First-principles data

DFT-r2SCAN run on ordered Ta0.5Nb0.5CoSi [P-4m2], +1.5% biaxial strain in the (001) plane, other dimensions held finished: calculated direct gap Eg,dir = 1.562 eV
DFT-r2SCAN run on alpha-cristobalite SiO2 [P41212] finished: calculated direct gap Eg,dir = 6.343 eV [measured: SiO2 (P42/mnm): optical gap 8.75 eV (single crystal, 290 K, optical absorption threshold)]
DFT-r2SCAN run on ordered Pb2MgS1.5Se1.5 [C2/m], on the lattice of Pb4Cd2S3Se3 finished: calculated direct gap Eg,dir = 1.105 eV
TM run on rock-salt cadmium(II) sulfide [Fm-3m], +3% biaxial strain in the (111) plane finished: calculated direct gap Eg,dir = 1.533 eV [measured: unstrained CdS (P63mc): band gap 2.42 eV]
DD-RSH-CAM run on Zn2GeSiN4 [I-42m] finished: calculated direct gap Eg,dir = 3.809 eV
DFT-r2SCAN run on MgHg2ZnTe4 [P3m1], +2.25% shear strain between [11-20] and [0001] finished: calculated direct gap Eg,dir = 0.465 eV
DFT-r2SCAN run on YCuS2 [P3m1] finished: calculated direct gap Eg,dir = 2.251 eV
DFT-HSE06 run on Ag2SiSTe2 [Cmc2_1] finished: calculated direct gap Eg,dir = 1.651 eV
DFT-HSE06 run on Ag2CdSiSe4 [I-42m], -1% uniaxial strain along [001] finished: calculated direct gap Eg,dir = 1.425 eV, strain energy per atom = 0.262 meV/atom, σ (uniaxial, tension positive) = -0.321 GPa
DFT-HSE06 run on Sr2ScNbO6 [C2/m] finished: calculated direct gap Eg,dir = 4.614 eV
DFT (LDA) run on RbLi2SbBr6 [R-3], -0.8% biaxial strain in the (0001) plane finished: calculated direct gap Eg,dir = 2.950 eV
SCAN run on ordered Sc0.5In0.25Al0.25N [Cmmm] finished: calculated direct gap Eg,dir = 1.391 eV
PBEsol0 run on F [P21/c] finished: calculated direct gap Eg,dir = 6.460 eV
r2SCAN+D3(BJ) run on ordered FrBa0.5Sr0.5F3 [Fm-3m], -1% biaxial strain in the (111) plane finished: calculated direct gap Eg,dir = 6.333 eV
HISS+SOC run on hexagonal Sb2Te, +3% biaxial strain in the (0001) plane, other dimensions held (remark: doubtful) finished: calculated direct gap Eg,dir = 0.418 eV
r2SCAN+D3(BJ)-ATM run on La2InSbTe6 [Cm] finished: calculated direct gap Eg,dir = 0.982 eV